DFT results

1. monoclinic ordered Hf0.25Zr0.75O2 (space group C2/m, No. 12): DFT-PBE calculated direct band gap 3.711 eV
2. rhombohedral ordered Sn0.5Ge2.5N4 (space group R-3m, No. 166), under biaxial strain of -1.6% in the (11-20) plane: HSE06@PBE calculated direct band gap 2.767 eV
3. orthorhombic ordered GeZr0.5Hf0.5O3 (space group Pmm2, No. 25): HSE06@PBE calculated direct band gap 3.109 eV
4. monoclinic ordered Ge1.5Si1.5N4 (space group Pm, No. 6), under biaxial strain of +0.8% in the (010) plane: HSE06@PBE calculated direct band gap 4.732 eV
5. triclinic Na4TeO5 (space group P-1, No. 2), biaxially strained by -3.6% in the (100) plane, cell otherwise fixed: PBE0@PBE calculated direct band gap 4.788 eV
6. Al2AsSb (space group P-4m2), on the lattice of Ga2AsSb: hybrid DFT (HSE06) calculated direct band gap 1.310 eV
7. hexagonal YBaPI2 (space group P-6m2, No. 187), under 6 GPa: PBE0 calculated direct band gap 2.005 eV
8. orthorhombic Ca2SeSO6 (space group Pmn21, No. 31), under biaxial strain of +1.2% in the (001) plane: HSE06@PBE calculated direct band gap 5.932 eV
9. double perovskite Ba2YTaO6 (space group Fm-3m, No. 225), under uniaxial strain of +2% in the [110] direction: HSE06@PBE calculated direct band gap 5.039 eV [expt.: unstrained Ba2YTaO6 (Fm-3m): band gap 4.6 eV (powder, diffuse reflectance)]
10. LaKO2 (space group P63/mmc), at 1.5 GPa: HSE06@PBE calculated direct band gap 2.803 eV
11. tetragonal SrLaInO4 (space group I4mm, No. 107): GW (G₀W₀@PBE) calculated direct band gap 5.167 eV
12. rhombohedral K2AlBZrO6 (space group R3m, No. 160): RPBE calculated direct band gap 3.401 eV
13. CdHg2Zn2S5 (space group Imm2), -1.5% biaxial strain in the (010) plane: DFT-PBE calculated direct band gap 0.544 eV
14. 3C-SiC (space group F-43m): GFN1-xTB (tight binding) calculated direct band gap 3.830 eV [expt.: smallest direct gap 6.0 eV (cubic, 300 K)]
15. Na2H3CO4F (space group P21/m), -2% biaxial strain in the (010) plane: HSE06@PBE calculated direct band gap 7.323 eV
16. orthorhombic NaNbO3 (space group Pna21, No. 33), under biaxial strain of -1.5% in the (001) plane: PBE0@PBE calculated direct band gap 5.491 eV [expt.: unstrained NaNbO3 (Pbcm): smallest direct gap 4.45 eV (295 K, spectroscopic ellipsometry)]